cubic CrMn2Pd [No. 225]; r2SCAN; V/N: 15.5 A^3/atom
rhombohedral Ta4Mo [No. 166], +1.5% uniaxial strain along [11-20]; PBEsol; V/N: 17.2 A^3/atom
NaPbIrH6 [P3m1]; LDA; V/N: 10.6 A^3/atom
tetragonal ScPt2Zn [No. 123]; PET-OMAD-S (machine-learned potential); V/N: 15.6 A^3/atom
cubic MgSiF6 [No. 225]; r2SCAN; V/N: 12.2 A^3/atom
orthorhombic Al3GaSb2Bi2 [No. 42], -1% uniaxial strain along [010]; PET-OMat-S (machine-learned potential); V/N: 31.7 A^3/atom
CrAlH6 [R-3]; PBEsol+U; V/N: 8.0 A^3/atom
orthorhombic Ti3CoIr2Al6 [No. 65], at 10 GPa; PBEsol; V/N: 13.5 A^3/atom
rhombohedral VFeF6 [No. 148], -1% biaxial strain in the (0001) plane; HSE12; V/N: 13.2 A^3/atom
orthorhombic Ag4Zn2Al [No. 65]; PET-OMat-S (machine-learned potential); V/N: 17.6 A^3/atom
Ta2WIr [Fm-3m]; LDA+SOC; V/N: 15.9 A^3/atom
trigonal ordered HgS0.875Se0.125 [No. 156]; r2SCAN; V/N: 26.5 A^3/atom
tetragonal YSnSb2 [No. 123]; AM05; V/N: 29.4 A^3/atom
orthorhombic Be4SO3 [No. 38], -2% biaxial strain in the (001) plane; SevenNet-0 (machine-learned potential); V/N: 8.6 A^3/atom
tetragonal ordered Ta0.5Nb2.5Ir [No. 139]; LDA; V/N: 16.4 A^3/atom
Zr6WPt [I4/mmm]; AM05; V/N: 20.0 A^3/atom
orthorhombic FePd2Pt [No. 69]; EAM (force field); V/N: 13.8 A^3/atom
Sn3Ge2Si3 [P3m1], at 2 GPa; HISS; V/N: 24.8 A^3/atom
orthorhombic ordered Hg0.5Zn0.5Te [No. 26]; PBEsol; V/N: 31.0 A^3/atom
orthorhombic Ga2AlN3 [No. 44], +1% biaxial strain in the (001) plane; PET-OMAD-S (machine-learned potential); V/N: 11.2 A^3/atom
cubic CuSbSn [No. 216]; r2SCAN-L; V/N: 23.4 A^3/atom
monoclinic GaAl3N3As [No. 6]; PBEsol; V/N: 13.1 A^3/atom
rhombohedral InB4NAs4 [No. 160], -1.2% biaxial strain in the (10-10) plane; HSE06; V/N: 13.8 A^3/atom
trigonal NbTiS3Te [No. 156]; r2SCAN+D3(BJ); V/N: 21.1 A^3/atom
tetragonal LiBaScAs2 [No. 119]; MACE-MPA-0 (machine-learned potential); V/N: 25.2 A^3/atom
monoclinic SrCaSn2Te4 [No. 10]; vdW-DF2; V/N: 37.7 A^3/atom
CaZnO2 [Pnma]; PBEsol+D3(BJ); V/N: 11.4 A^3/atom
orthorhombic TiTaRuAl [No. 47]; rMS-RPBEl; V/N: 15.5 A^3/atom
hexagonal NaMgAs [No. 187]; PET-MAD-S 1.6 (machine-learned potential); V/N: 25.8 A^3/atom; vs expt.: NaMgAs (P4/nmm): volume = 23.18 Å³/atom (diffraction)
rhombohedral LiIrS2 [No. 166]; PBEsol; V/N: 15.8 A^3/atom
trigonal PbCd2Se3 [No. 156]; PET-OMAD-S (machine-learned potential); V/N: 31.2 A^3/atom
trigonal ordered Mg0.25Cd0.75Se [No. 156]; optB86b-vdW; V/N: 28.4 A^3/atom